DFT results

## monoclinic In<sub>3</sub>Al<sub>3</sub>P<sub>5</sub>Sb (#8)
HSE06 results
remark: without LO-TO splitting
highest zone-center phonon frequency: 431 cm-1

## tetragonal ScHfP<sub>2</sub> (#123)
r2SCAN+SOC results
density of states within about 0.2 eV of the Fermi level: 0.314 states/eV per atom
mean Fermi velocity: 7.751 10⁵ m/s

## hexagonal TiCoGe (#189), ε<sub>biax</sub> = +3.6% in the (0001) plane, all other strains zero
PET-OMat-S (machine-learned potential) results
lowest optical phonon at the zone centre (negative if imaginary): -33.31 cm⁻¹

## half-Heusler LiAlGe
LDA results
volume: 17.0 Å³/atom
expt.: volume 17.81 Å³/atom (293 K, diffraction)

## wurtzite CdO (P63mc)
HSE06 results
calculated band gap: 1.10 eV
expt.: CdO (Fm-3m): optical gap 2.5 eV

## tetragonal WCu<sub>4</sub>Al<sub>3</sub> (#139)
r2SCAN+rVV10 results
volume: 13.0 Å³/atom

## CdGaPSe (R3m)
HISS results
highest zone-centre vibration of the computed cell: 362.6 cm⁻¹

## orthorhombic GaAl<sub>2</sub>N<sub>3</sub> (#44)
PET-OMAD-S (machine-learned potential) results
remark: without LO-TO splitting
highest zone-center phonon frequency: 707 cm-1

## Y2PdNiAl4 (Amm2), on the lattice of Y2PdAuAl4
HSE06 results
density of states within about 0.2 eV of the Fermi level: 0.425 states/eV per atom

## trigonal In<sub>3</sub>BN<sub>3</sub>P (#156)
PBEsol results
volume: 14.7 Å³/atom

## ZnSb2 (Immm), on the lattice of MgSb2
HSE06 results
density of states within about 0.2 eV of the Fermi level: 0.334 states/eV per atom

## orthorhombic MgVO<sub>3</sub> (#63)
r2SCAN results
lowest optical phonon at the zone centre (negative if imaginary): 92.32 cm⁻¹

## D1a TiCu<sub>4</sub>
r2SCAN results
density of states within about 0.2 eV of the Fermi level: 0.485 states/eV per atom
Drude plasma energy (mean over directions): 3.255 eV
Drude plasma energy (in the basal plane): 2.839 eV
Drude plasma energy (along c): 3.957 eV
resistivity times mean free path, ρλ (mean over directions): 19.30 10⁻¹⁶ Ω m²
resistivity times mean free path, ρλ (in the basal plane): 26.59 10⁻¹⁶ Ω m²

## tetragonal HfZrAg (#129)
WC results
calculated band gap: 0.00 eV

## orthorhombic SrCaPd<sub>2</sub>Au<sub>8</sub> (#44)
BEEF-vdW results
density of states within about 0.4 eV of the Fermi level: 0.301 states/eV per atom
energy of mixing from SrPdAu4 and CaPdAu4 in the P-6m2 structure: -1.007 meV/atom

## TiRhBi (F-43m)
PET-OMAD-S (machine-learned potential) results
longitudinal speed of sound in a polycrystal: 4.388 km/s
transverse speed of sound in a polycrystal: 2.131 km/s
elastic Debye temperature: 263.8 K

## tetragonal RbNaS (#129), +0.5% axial strain in the [001] direction
PET-MAD-S 1.6 (machine-learned potential) results
mean lattice thermal conductivity at 300 K: 1.869 W/(m K)
lattice thermal conductivity across the c axis at 300 K: 2.105 W/(m K)
lattice thermal conductivity along the c axis at 300 K: 1.396 W/(m K)
mean lattice thermal conductivity at 300 K with a single isotope of each element: 1.874 W/(m K)

## monoclinic Os<sub>2</sub>Se<sub>5</sub> (#12)
MACE-MPA-0 (machine-learned potential) results
formation energy: 0.15 eV/atom

## tetragonal Pb<sub>2</sub>ZnSeTe<sub>2</sub> (#119)
TASK results
mean electron effective mass: 0.60 m_e

## In2Al5As4Bi3 (R3m), +0.8% uniaxial strain along [1-100]
MACE-MPA-0 (machine-learned potential) results
lowest optical phonon at the zone centre (negative if imaginary): 18.06 cm⁻¹

## orthorhombic WIr (#65)
MS0 results
volume: 14.7 Å³/atom
expt.: WIr (Pmma): volume 14.78 Å³/atom (diffraction)

## β1-Cu3Al (Fm-3m), +2% uniaxial strain along [001]
PET-OMAD-S (machine-learned potential) results
energy relative to the unstrained cell: 0.069 meV/atom
uniaxial stress, positive in tension: 0.052 GPa

## tetragonal TaRu<sub>2</sub>Cu (#119)
rev-vdW-DF2 results
remark: doubtful: it includes the strain energy of another functional's geometry
formation energy: -0.03 eV/atom

## orthorhombic YGaAl<sub>2</sub>N<sub>4</sub> (#25)
PBEsol results
lowest optical phonon at the zone centre (negative if imaginary): 127.1 cm⁻¹
mean electronic relative permittivity: 5.972
long-wavelength refractive index (mean over directions): 2.444